Crystal, Space group, System, Method, Remark, Result, expt.
Rh in place of one Si atom 6.1 Å below the Si-terminated CoSi2(111) surface, -, -, RPBE on rescaled rev-vdW-DF2 geometries, the same calculation in rev-vdW-DF2 missed its lab check on pure metals; the thin clean slab is slightly more stable with its upper planes slid, energy to replace one silicon atom with rhodium using the elemental solids as reservoirs 0.22 eV, -
β-Si3N4(0001) with surface densities of 6.0 NH2/nm² and 6.0 NH/nm², -, "etch step (*N)2SiF2 + Cl2(g) → (*N)SiClF2 + *NCl (Cl2 breaking the Si-N back bond; once the site has reacted with 1 HF; the site also has a dative bond to *NH2), surface unit cell of 1.50 nm²", RPBE//r2SCAN+rVV10, not checked against measurements, "pre-reaction adsorption energy, negative for a bound state 0.07 eV; ΔE_rxn (separated reactants → product) 2.02 eV", -
polar o-ZrO2 with 6.25% of the cations replaced by B and 1.56% of the O sites left vacant as compensation, -, "σ = 0, single SQS configuration, Zr30B2O63", hybrid DFT (HSE06), not checked against measurements, "bulk modulus (Voigt–Reuss–Hill average) 193 GPa; Hill shear modulus, GH 93 GPa", -
amorphous CuAl, -, melt-quenched, DFT-PBEsol, a learned potential made the glass, density of states at the Fermi level 0.28 states/(eV atom); energy above the C2/m crystal 0.118 eV/atom, -
OH-terminated α-Al2O3(0001) with 15.3 bridging OH nm⁻², -, "band of the C-C stretch of CH bonded to two C and Hf (mixed with the bend of CH bonded to two C and Hf; the 2nd highest in wavenumber of 4 such; 2 modes per cell) at the reacting site after the step O-H* + Hf(MeCp)2Me(OMe) → O-Hf(MeCp)2(OMe)* + CH4, 1.4 nm² supercell", rev-vdW-DF2, the product may have lower forms, mean length of the bonds involved in the stretch 1.420 Å, -
"amorphous mixed oxide of indium, gallium and zinc in the atomic proportions 3:2:1", -, "Zn atom (bonded to 4 O at 1.94 to 2.20 Å), pristine structure from quench run 2", HSE06 on r2SCAN geometries, such values missed their lab check; a learned potential made the glass, ⁶⁷Zn NMR quadrupolar coupling parameter C_Q 24.9 MHz, -
gas-phase DI channel e⁻ + PtO(OH) → 2e⁻ + Pt(OH)⁺ + O, -, -, CCSD(T)//ωB97X-D3(BJ), not checked against measurements; a large triples correction; spin-contaminated, thermodynamic threshold (T = 0 K) 13.76 eV, -
bare Cu(111) surface, -, "reaction SiMe3* → SiMe2* + Me* (further dissociation; following SiMe3(NMe2) → SiMe3* + NMe2*; the grafted Si is bonded to three Cu of the surface), surface cell area 0.88 nm²", RPBE//r2SCAN+rVV10, not checked against measurements, reaction energy (negative = exothermic) 0.93 eV, -
amorphous InGaZnO4, -, "O atom (neighbours Ga at 1.87 Å (which has 4 O), Ga at 1.87 Å (4 O), In at 2.11 Å (5 O); 2.53 Å from the defect) at an O vacancy holding one H (charge +1; as H on metal; the missing O was bonded to 3 In and 1 Ga; nearest metals In at 2.1 Å, In at 2.2 Å, Ga at 2.3 Å, In at 2.3 Å and Ga at 3.3 Å)", r2SCAN ΔSCF, "not checked against measurements; a learned potential made the glass; without the cell's charged background, about 0.2 eV higher per unit of positive charge", O 1s XPS binding energy shift vs. the mean over O atoms in the defect-free film 0.89 eV, -
polar orthorhombic (Pca21) ZrO2 with Gd on 6.25% of the cation sites and compensating vacancies on 1.56% of the O sites, -, "(001) film at 0% biaxial strain, one quasi-random Zr30Gd2O63 cell, uniform polarization reversal through the tetragonal structure", DFT-PBEsol, the same calculation in r2SCAN+rVV10 missed its lab check; real films switch at far lower fields, "intrinsic switching field from the maximum slope of the energy path, forward 6.2 MV/cm; intrinsic coercive field for backward switching, from the steepest slope of the energy path 4.9 MV/cm", -
gaseous Mo(OH), -, name: hydroxomolybdenum, ωB97M-V without VV10//ωB97X-D3(BJ), -, μ_tot 2.23 D, -
the gas-phase dissociative electron attachment e⁻ + InH2Me → InHMe⁻ + H, -, -, r2SCAN-D4//ωB97X-D3(BJ), not checked against measurements, thermodynamic threshold (T = 0 K) 1.70 eV, -
"initially bare InP(110), after adsorbing 8.2 H per nm²", -, "removal of one surface atom as InH(g), 1.47 nm² cell", rev-vdW-DF2//r2SCAN+rVV10, not checked against measurements; an upper bound, "E_rem, lowest value among the sites found, any ligands sourced from the surface 3.55 eV", -
the reaction NH3* + I* → NH2* + HI* on Al-terminated Al3Ta(110), -, -, rev-vdW-DF2, -, "nitrogen-hydrogen distance in the activated complex (bond being broken) 1.71 Å; transition-state H–I distance for the bond being formed 1.75 Å; abs(ν_imag) at the TS, rigid slab 367 cm⁻¹; net QTAIM charge on the adsorbate in the transition state -0.86 e; ΔE_ZPE‡ for the forward reaction -0.18 eV", -
a-Ta2O5 with a surface OH coverage of 4.7 per nm², -, "bis(ethylcyclopentadienyl)ruthenium adsorbed on a full inhibitor layer of ethanol (bound by EtOH + OH* → C2H5O* + H2O; 4.7 per nm²), less one molecule per cell,, supercell area 1.27 nm², p_gas = 10 Pa", transition-state theory on ωB97M-V//r2SCAN+rVV10, not checked against measurements; one patch of a glass that a learned potential made; the slab has a lower form; with estimated vibrations, "lg θeq for molecular adsorption at 250 °C, with no reactions considered -5.7", -
the gas-phase dissociative ionization e⁻ + Hf(NMe2)2(OMe) → Hf(NMe2)(OMe) + NMe2⁺ + 2 e⁻, -, -, B2GP-PLYP-D3(BJ)//ωB97X-D3(BJ), "not checked against measurements; a ground state's spin is unsure; the ion is taken intact, though it has a lower isomer", thermodynamic threshold (T = 0 K) 12.56 eV, -
Cu2CaSi2, I4/mmm, -, RPBE, -, length of lattice vector a 4.1095 Å; unit-cell parameter c 9.9974 Å, "a = 4.04, c = 10 Å"
Si(100)-(2×1)-H with singly H-terminated dimer atoms, -, "reaction Si-H* + B2H6 → Si-B2H5* + H2 (ligand exchange on a hydrogen-ended surface), surface cell area 1.18 nm²", r2SCAN+rVV10, other bonds change too, "ZPE correction to the activation barrier, relative to the adsorbed state -0.09 eV; ΔE_ZPE of the TS with respect to the separated reactants -0.05 eV; ZPE(separated products) − ZPE(separated reactants) -0.14 eV", -
zinc-blende GeSi, -, "Si-site Re, ordered host, defect in charge state -1, excluding free-carrier scattering", r2SCAN + T-matrix and Boltzmann transport, "this method missed its lab check on dopants that give free carriers; the real, disordered material conducts heat much less well", defect concentration for a 10% reduction in lattice thermal conductivity at 300 K 1.1e+18 per cm³; defect concentration for a 50% reduction in lattice thermal conductivity at 300 K 2.6e+19 per cm³, -
"amorphous mixed oxide of indium, gallium and zinc in the atomic proportions 2:1:1", -, "Ga atom (with a share of the trapped electrons; neighbours O at 1.84, 1.86 and 1.94 Å; nearest metal Ga at 2.47 Å; 2.68 Å from the defect) at an O vacancy holding one H (charge -1; as H on metal; the missing O was bonded to 1 In, 1 Ga and 2 Zn; nearest metals In at 1.8 Å, Zn at 2.0 Å, Zn at 2.3 Å, Ga at 2.7 Å and Ga at 3.5 Å)", HSE06 on r2SCAN geometries, "such values missed their lab check; a learned potential made the glass; it may ionize in a larger cell; metals trap two of the electrons, and in HSE06 such forms are almost never as stable as charge +1", nuclear quadrupole coupling constant C_Q of ⁷¹Ga 25.1 MHz; quadrupolar asymmetry parameter ηQ 0.38, -
pair of neutral B and Ir atoms in vacuum, -, lowest-energy electronic solution found, scalar-relativistic r2SCAN, -, energy of the second-lowest electron configuration found relative to the lowest at r = 0.2 Å 0.02 eV; energy of the second-lowest electron configuration found relative to the lowest at r = 0.25 Å 0.08 eV; energy of the second-lowest electron configuration found relative to the lowest at r = 0.3 Å 0.33 eV; energy of the second-lowest electron configuration found relative to the lowest at r = 0.35 Å 0.74 eV; energy of the second-lowest electron configuration found relative to the lowest at r = 0.9 Å 0.42 eV; energy of the second-lowest electron configuration found relative to the lowest at r = 1.2 Å 0.98 eV, -
interstitial oxygen in amorphous indium gallium oxide (In:Ga = 2:1), -, "at a site where it rests at charge 0 as a peroxide ion, with O bonded to Ga at 2.14 Å, In at 2.24 Å, In at 2.44 Å, and O bonded to Ga at 2.05 Å, In at 2.23 Å, In at 2.40 Å, In at 2.63 Å", DFT (r2SCAN), "a learned potential made the glass; not checked against measurements, and a related check on crystals missed; a single hole may be bound too weakly; one site in one model", effective correlation energy U -0.15 eV, -
gaseous HCNH, -, name: iminomethyl radical, ωB97M-V without VV10//ωB97X-D3(BJ), not checked against measurements, "α_iso (static, electronic) 3.41 Å^3", -
Heusler AlNbRu2, -, -, r2SCAN + Boltzmann transport with electron-phonon scattering, "this method missed its lab check on Hall coefficients for a constant mean free path; its Fermi surface is small, so slight doping could change this greatly; it has a gap, or nearly one, in some functional, so may be no metal", initial slope dρ_H/dB of the ordinary Hall resistivity at 295 K (negative if electron-like) -97.1 ×10⁻¹⁰ m³/C; phonon-limited Hall mobility μH at 295 K 200 cm²/(V s), -